DFT results

Q: What does DFT-r2SCAN give for copper palladium vanadium oxide (CuPdVO6) (P21212)?
A: The net magnetic moment is 0.00 μB per atom.

Task: estimate the DFT-r2SCAN result for Mg4HfSn4GeF30 (P1).
Answer: computed band gap 4.02 eV

Q: What does DFT-HSE06 give for gallium sulfide (GaS) (P-3c1)?
A: The computed least direct gap is 2.56 eV.
As measured, GaS (P63/mmc) has a smallest direct gap of 2.92 eV (modulated reflectance at room temperature).

Task: estimate the DFT-HSE06 result for magnesium molybdenum sulfide (MgMoS4) (P-42m).
Answer: computed band gap 1.25 eV

Task: estimate the r2SCAN+rVV10 result for platinum bismuth antimonide (Pt2BiSb) (Pmma).
Answer: density 13.81 g/cm³, energy above competing phases 7 meV/atom, cohesive energy 4.74 eV/atom and states at Fermi level 0.45 per eV per atom

Q: What does r2SCANh give for scandium selenide (Sc2Se3) (Fddd)?
A: The computed least direct gap is 1.54 eV, the computed band gap with spin-orbit coupling is 1.37 eV and the density is 4.48 g/cm³.
Measurements on it find a band gap of 2.13 eV and a density of 4.55 g/cm³ (Sc2S3 type, orthorhombic, 298 K).

Q: What does derived from HSE06, and from the study of doping limits (r2SCAN, against HSE06's band edges) give for wurtzite-derived Mg2SbN3?
A: The span between the two doping limits is 2.44 eV.

Task: estimate the DFT-r2SCAN result for intermetallic Pd11Ag24Bi (Cm).
Answer: formation energy -0.06 eV per atom